DFT results

1. 2H-CuScO2 (space group P63/mmc): DFT-HSE06 calculated smallest direct gap 3.75 eV; vs experimental value: CuScO2 (3-layer polytype, R-3m): optical gap 3.88 eV (powder, UV-vis absorption spectra)
2. In3AlN4 (space group Cm): DFT-r2SCAN net magnetic moment μ 0.00 μB per atom
3. BaVO3 (space group P-3m1): DFT-r2SCAN formation energy from the elements -2.97 eV per atom
4. MgZnS2 (space group P-4m2): the RPA on the bulk modulus (on r2SCAN's orbitals) bulk modulus in the random-phase approximation 69.2 GPa
5. CdSnSb₂ (space group I-42d), (213) surface plane: DFT-r2SCAN E_surf 0.51 J/m2
6. BaCaSi (space group Pnma): DFT-HSE06 volume 33.1 A^3/atom
7. CoIn2 (space group Fddd), (010) surface, no spin: DFT-PBEsol work function 4.24 eV
8. SeF6 (space group R-3): DFT-HSE06 calculated smallest direct gap 7.19 eV
9. Mn₂Fe₃Al₃ (space group Immm): DFT-r2SCAN modulus of rigidity 45 GPa, E-modulus 119 GPa
10. Fe₁₄AlGe (space group Cmmm): PBEsol+DMFT at 600 K with a fixed double counting magnetic-ion PDOS normalized to the total DOS at the poorer DMFT gap edge (0 when the gap is absent or determined by a wide band) 0.00 %, average long-lived magnetic moment of the Fe atoms from DMFT 1.69 μB
11. BaSm₂CoO₅ (space group Immm): r2SCAN+U compression modulus 136 GPa
12. Sc3CoP2 (space group Pnma): DFT-r2SCAN compression modulus 116 GPa